Calculated properties

crystal  symmetry  case  method  remark  result  experimental value
tetragonal ZnCd₂S₂Te  I-4m2  -  DFT (LDA)  -  volume 24.5 A^3/atom  -
tetragonal ordered CuIn₀.₅Ga₀.₅S₂  I-4  -  DFT-PBEsol  -  volume 19.5 A^3/atom  -
A15 AuTa₃  Pm-3n  -  PET-OMat-S (machine-learned potential)  without LO-TO splitting  highest optical phonon frequency at Γ 221 cm⁻¹  -
Ba3MgO4  Cmmm  -  DFT-PBEsol  -  volume 18.3 A^3/atom  -
tetragonal ordered PbS₀.₅Se₀.₅  I4₁/amd  pressure: 3 GPa  DFT (LDA)  doubtful: the gap is so narrow that the bands may be crossed or inverted  theoretical smallest direct gap 0.020 eV  PbS0.5Se0.5 (alloy, Fm-3m) at ambient pressure: band gap = 0.33 eV (300 K)
NbIr3  Pm-3m  at 2 GPa  HSE12  without LO-TO splitting  highest optical phonon frequency at Γ 188 cm⁻¹  -
trigonal Ru₃Sb₂  P-3m1  -  DFT-PBEsol  -  C33 239.1 GPa; C44 49.80 GPa; ν_H 0.357; polycrystalline longitudinal sound velocity 5.031 km/s; transverse sound velocity v_t of the polycrystalline aggregate 2.373 km/s; elastic Debye temperature θ_D 306.1 K  -
CsCl-type nickel monoaluminide  -  -  PET-OMAD-S (machine-learned potential)  -  volume 11.7 A^3/atom  volume = 11.96 Å³/atom (diffraction)
tetragonal ordered Pt₃Si₀.₅Ge₀.₅  I-42m  -  DFT-HSE06  -  theoretical E_gap 0.00 eV  -
tetragonal barium dioxide  I4/mmm  uniaxially strained by -0.75% along [001]  DFT-PBEsol  -  lowest ω_opt(Γ) (< 0 if imaginary) 159.2 cm⁻¹; mean electronic dielectric constant ε_∞ 3.689; long-wavelength refractive index n_∞ averaged over polarisation directions 1.921; birefringence (n_e − n_o) 0.082  unstrained BaO2 (I4/mmm): refractive index = 1.775 (at 589 nm, middle principal value)
zircon-type yttrium vanadate  -  -  DFT-HSE06  -  theoretical E_gap 4.45 eV  band gap = 3.8 eV
rhombohedral ScKTe₂  R3m  -  WC  -  theoretical E_gap 0.81 eV  -
tetragonal NbCs₂OF₅  I4mm  -  DFT-PBEsol  -  C33 19.39 GPa; C44 4.88 GPa; ν_H 0.340; polycrystalline longitudinal sound velocity 2.244 km/s; transverse sound velocity v_t of the polycrystalline aggregate 1.104 km/s; elastic Debye temperature θ_D 133.0 K  -
sulvanite-type Cu3VTe4  P-43m  -  DFT-PBEsol  without LO-TO splitting  highest optical phonon frequency at Γ 289 cm⁻¹  -
orthorhombic CuBa₂O₃  Immm  uniaxially strained by +1% along [001]  DFT-r2SCAN  -  theoretical E_gap 0.00 eV  -
orthorhombic ordered Sn₀.₂₅Si₀.₇₅O₂  Cmmm  -  DFT (LDA)  -  theoretical E_gap 3.73 eV  -
orthorhombic GaFe₅  Cmmm  -  N12  -  N(E) within ~0.2 eV of E_F 0.999 states/eV per atom; near-E_F spin polarization -20.53 %; largest local magnetic moment (spin contribution) 2.269 Bohr magnetons  -
tetragonal CuIrLa₂C  P4/mmm  -  HISS  -  theoretical E_gap 0.00 eV  -
InGa2N3  I-4m2  -  DFT-PBEsol  -  theoretical smallest direct gap 0.660 eV  -
tetragonal GaCuBaGe₂  I-4m2  -  DFT-PBEsol  -  lowest ω_opt(Γ) (< 0 if imaginary) -44.07 cm⁻¹  -
tetragonal VSe₄  P4/mcc  -  DFT (LDA)  -  N(E) within ~0.2 eV of E_F 0.334 states/eV per atom  -
hexagonal Ni₂Ge (dinickel germanide)  P6₃/mmc  -0.5% (11-20) biaxial strain  DFT (LDA)  -  N(E) within ~0.2 eV of E_F 0.603 states/eV per atom  -
tetragonal ScY₂MgN  P4/mmm  -  r²SCAN+D3(BJ)-ATM  -  N(E) within ~0.2 eV of E_F 0.571 states/eV per atom  -
tetragonal ZnRuZr₂  P4/mmm  cell parameters taken from Ti₂RuZn  DFT-r2SCAN  -  basal-plane ρ_e-ph at 300 K 13.94 μΩ·cm; c-axis resistivity due to electron-phonon scattering at 300 K 18.66 μΩ·cm; EPC constant λ 0.278; electronic MFP λ_e (T = 300 K) 10.57 nm  -